DFT results

hexagonal Be₂CuEu₃Ge₃ in P-6m2 / r2SCAN meta-GGA / computed band gap 0.00 eV
NaFeO2 in Pna21 / PBE+U / volume per atom 14.1 Å³ per atom; vs measured: volume 13.60 Å³/atom (diffraction)
monoclinic SnGaPd₄Ba₂ in P2₁/m / r2SCAN+rVV10 / ΔEf -0.69 eV per atom
monoclinic LuK₃Br₆ in C2/c / HSE06 hybrid DFT / computed band gap 5.50 eV
monoclinic Tc₂MnCaO₆ in Pc / HSE06 hybrid DFT / ΔEf -1.98 eV per atom
orthorhombic AuNiGd₂ in Amm2 / r2SCAN meta-GGA / site magnetic moment (max.) 7.17 μB / saturation magnetic polarisation Js 1.92 T / magnitude of the spin polarisation of the Fermi-level density of states 7 % / energy change from FM to the most stable non-FM ordering 6 meV per magnetic atom
tetragonal AlCu in P4/mmm / r2SCAN meta-GGA / net magnetic moment μ 0.00 μ_B/atom
Li9BN4 in C2/m / the RPA on formation and cohesion (on PBEsol's orbitals) / ACFDT-RPA formation energy -0.60 eV per atom / RPA atomization energy per atom 3.31 eV per atom
orthorhombic Ga₂PdEu in Cmcm / r2SCAN meta-GGA / computed band gap 0.00 eV
tetragonal SnMn₄Te₂ in I4/mmm / r2SCAN+rVV10 / site magnetic moment (max.) 4.20 μB / saturation magnetic polarisation Js 0.00 T / energy change from FM to the most stable non-FM ordering -288 meV per magnetic atom
rhombohedral Ni₃La in R-3m / DFT (PBEsol) / ΔEf -0.32 eV per atom; vs measured: formation enthalpy -84.1 kJ/mol, or -0.218 eV/atom
triclinic Cl₆O₄F₈ in P-1 / r2SCAN+rVV10 / volume per atom 17.2 Å³ per atom
monoclinic Cr₂Pb₃O₈ in C2/c / r2SCAN+U / volume per atom 15.3 Å³ per atom
cubic double perovskite MoFeBa₂O₆ / r2SCAN meta-GGA / ρ_calc 6.61 g/cm^3 / E_compound − E_competing phases -29 meV/atom / cohesive energy 5.72 eV per atom / density of states at the Fermi energy 0.18 per eV per atom
Mn2CrO6 in C2/m / r2SCAN meta-GGA / ρ_calc 4.89 g/cm^3 / E_compound − E_competing phases 25 meV/atom / cohesive energy 5.04 eV per atom
Na2CuAlP2 in Ibam / an optimally tuned hybrid (PBE-based) / tuned short-range Hartree–Fock exchange fraction 22.6 % / mean-square spread of the Wannier orbital chosen for optimal tuning 3.15 Å²
orthorhombic Al₂Ag₄Si₃O₁₀ in Pmm2 / r2SCAN meta-GGA / net magnetic moment μ 0.00 μ_B/atom
triclinic FeCsBr₄ in P-1 / r2SCAN+rVV10 / site magnetic moment (max.) 3.76 μB / saturation magnetic polarisation Js 0.00 T / energy change from FM to the most stable non-FM ordering -11 meV per magnetic atom
hexagonal BiBaNa in P-62m / HSE06 hybrid DFT / volume per atom 37.1 Å³ per atom; vs measured: volume 36.16 Å³/atom (diffraction)
cubic UThTl₂O₆ in Fm-3m / r2SCAN+U / computed band gap 2.13 eV
tetragonal Ti₃Rb₄F₁₃ in I-4m2 / r2SCAN+U / volume per atom 17.4 Å³ per atom
tetragonal Co₂Na₅S₄Br in I4mm / r2SCAN meta-GGA / computed direct band gap 1.64 eV
orthorhombic Ni₂Co₂FeY in Cmmm / r2SCAN meta-GGA / ΔEf -0.15 eV per atom
hexagonal ZrNi₂Sb in P6₃/mmc / PBEsol+DMFT at 600 K with a fixed double counting, paramagnetic / gap in the paramagnetic DMFT spectral function 0.0 eV / m*/m_band (DMFT) 1.2 / Sommerfeld parameter γ per f.u. in dynamical mean-field theory (DMFT) 8.5 mJ/(mol K²) / largest single-axis instantaneous local moment from dynamical mean-field theory 0.97 μB / largest PM-state long-lived site magnetic moment along one axis calculated with DMFT 0.1 μB